Calculated properties

* tetragonal Ag2 Cu1 Sn1 (No. 139): LDA (remark: doubtful) mean Fermi speed 10.27 10⁵ m/s
* CuAu-I-type PtMn, +2.25% (110) biaxial strain, out-of-plane dimension fixed: PBEsol+SOC electronic density of states near the Fermi level (within about 0.4 eV) 0.561 states/eV per atom, largest local spin magnetic moment μ_spin 3.722 Bohr magnetons, maximum absolute local orbital moment 0.034 Bohr magnetons [experiment: unstrained PtMn (P4/mmm): ordered moment 4.3 μB (powder, for Mn, 295 K, neutron diffraction)]